Computed values

HSE12s gives Mn substituting for Si (6-fold site) in BaSi4O9 in P-6c2 (1 in 8) a calculated widest gap near the Fermi level of 4.515 eV, a calculated gap between filled and empty levels of 4.515 eV, a net spin moment of the cell of 3 μB and a largest spin moment on one atom of 2.782 μB. DD-r²SCANH predicts that a Pb dopant on a Si site in wurtzite-derived zinc silicon nitride (substitution level 1/8) has a calculated widest gap near the Fermi level of 4.350 eV and a calculated gap between filled and empty levels of 4.350 eV. HSE06+D3(BJ) gives InGaSe2 in No. 187 a calculated widest gap near the Fermi level of 1.264 eV and a calculated gap between filled and empty levels of 1.264 eV. GW (G0W0 from HSE06) predicts that scheelite-type strontium molybdate has a calculated widest gap near the Fermi level of 6.403 eV and a calculated gap between filled and empty levels of 6.403 eV. hybrid DFT (HSE06) predicts that In3AlAs2Sb2 in No. 38 has a calculated widest gap near the Fermi level of 0.409 eV and a calculated gap between filled and empty levels of 0.409 eV. hybrid DFT (HSE06) predicts that Sc4Al3N7 in No. 8 has a calculated widest gap near the Fermi level of 1.642 eV and a calculated gap between filled and empty levels of 1.642 eV. DD-RSH-CAM predicts that InGaAl2N4 in No. 121 has a calculated widest gap near the Fermi level of 3.720 eV and a calculated gap between filled and empty levels of 3.720 eV. OFR2 predicts that Zn substituting for Bi in rhombohedral Bi2Se3 in R-3m (1 in 14) has a calculated widest gap near the Fermi level of 0.720 eV and a calculated gap between filled and empty levels of 0.000 eV. Experiment gives undoped Bi2Se3 (trigonal layered, R-3m) a band gap of 0.2 eV (optical measurement). hybrid DFT (HSE06) gives La2ScTaO7 in No. 74 a calculated widest gap near the Fermi level of 5.068 eV and a calculated gap between filled and empty levels of 5.068 eV. DFT (LDA) gives an As dopant on a P site in In2Al2PSb3 in No. 115 (substitution level 1/4) a calculated widest gap near the Fermi level of 0.272 eV and a calculated gap between filled and empty levels of 0.272 eV. vdW-DF-cx predicts that Sn2Pt2S5Se3 in No. 6 has a calculated widest gap near the Fermi level of 0.539 eV and a calculated gap between filled and empty levels of 0.539 eV. hybrid DFT (HSE06) predicts that a neutral vacancy on the As sublattice (site 5 of 5) in In2Ga4PAs5 in No. 8 (36-site supercell) has a calculated widest gap near the Fermi level of 0.668 eV and a calculated gap between filled and empty levels of 0.000 eV.